When orthorhombic Rb$_{3}$FeO$_{4}$ (Imm2) is calculated with r2SCAN+U, the density is 3.83 g/cm³.

We ran r2SCAN+U on rhombohedral K$_{2}$ScCrO$_{4}$ (R$\bar{3}$m) and found that its computed least direct gap is 3.18 eV.

We ran GGA-PBE on tetragonal Mn$_{2}$OS (I$\bar{4}$2d) and found that its largest atomic moment is 3.52 μB, its magnetisation is 0.00 T and its lead of parallel spins over the best other order is -405 meV per magnetic atom.

We ran r2SCAN+U on monoclinic MnV$_{2}$O$_{5}$ (C2/c) and found that its largest altermagnetic splitting is 0.52 eV, its mean altermagnetic splitting is 0.069 eV and its lead of the best altermagnetic order over the best other is 1.8 meV per magnetic atom.

When KHClF (Ima2) is calculated with r2SCAN meta-GGA, the net magnetic moment is 0.0 μB per atom.

When tetragonal FrAgAt$_{2}$ (P4/nmm) is calculated with r2SCAN+rVV10, the formation energy is -0.8 eV per atom.

We ran GGA-PBE on wurtzite-derived Zn2SbN3 (Cmc21) and found that its density is 6.11 g/cm³, its energy above competing phases is 192 meV/atom and its cohesive energy is 3.28 eV/atom.

When tetragonal KBaRuO$_{4}$ (P4/nmm) is calculated with r2SCAN meta-GGA, the density is 5.44 g/cm³, the energy above competing phases is 18 meV/atom and the cohesive energy is 4.84 eV/atom.

When monoclinic Cs$_{2}$GeSe$_{4}$ (C2/m) is calculated with r2SCAN meta-GGA, the net magnetic moment is 0.0 μB per atom.

When KNb(PO4)2 (C2/m) is calculated with r2SCAN meta-GGA, the bulk modulus is 33 GPa.

We ran r2SCAN+rVV10 on Co2MnSe4 (Fd-3m) and found that its formation energy is -0.5 eV per atom.

When hexagonal manganous sulfide (P6$_{3}$/mmc) is calculated with r2SCAN+rVV10 fit to orders, mean field, the mean-field Néel temperature by the fit to orders is 789 K.

When monoclinic BaMo(PO$_{4}$)$_{2}$ (C2/m) is calculated with r2SCAN+rVV10, the largest atomic moment is 1.06 μB, the magnetisation is 0.00 T and the lead of parallel spins over the best other order is -7 meV per magnetic atom. In experiments on it, the ordered moment is 1.42 μB (for Mo, with a calculated covalent form factor, at 1.5 K, by neutron diffraction, on a powder).

We ran HSE06 hybrid DFT on trigonal CsTl$_{2}$F$_{3}$ (P3$_{1}$) and found that its computed least direct gap is 4.71 eV.

When tetragonal Ac$_{4}$O$_{5}$Te (I$\bar{4}$m2) is calculated with HSE06 hybrid DFT, the computed least direct gap is 1.90 eV.

When trigonal dipotassium ferrate (P$\bar{3}$m1) is calculated with r2SCAN+U, the formation energy is -1.4 eV per atom. When K2FeO4 (Pnma) is measured, the formation enthalpy is -1027 kJ/mol.

When chalcopyrite GaAlAs$_{2}$ is calculated with r2SCAN meta-GGA, the net magnetic moment is 0.0 μB per atom.

When CsSnVF₆ (Imma, no. 74) is calculated with r2SCAN+U, the formation energy is -2.9 eV per atom.

When FeB (Pm-3m) is calculated with GGA-PBE, the net magnetic moment is 0.0 μB per atom. In the lab, FeB (FeB type, Pnma) shows a saturation moment per atom of 0.56 μB (bulk magnetic measurements).

When orthorhombic permanganate of potash (Pnma) is calculated with r2SCAN meta-GGA, the volume is 16 Å³ per atom. Experimentally, KMnO4 (Pnma) has a volume of 16.20 Å³/atom (diffraction).

We ran r2SCAN meta-GGA on tetragonal PdAu (I4$_{1}$/amd) and found that its net magnetic moment is 0.0 μB per atom.

We ran r2SCAN, of the electrons alone on tetragonal zinc carbodiimide (I$\bar{4}$m2) and found that its refractive index is 1.869 and its birefringence is 0.610.

When BeBP2 (I-42d) is calculated with r2SCAN meta-GGA, the net magnetic moment is 0.0 μB per atom.

We ran r2SCAN+rVV10 on rhombohedral Ca$_{2}$NbN$_{2}$ (R3m) and found that its volume is 16 Å³ per atom.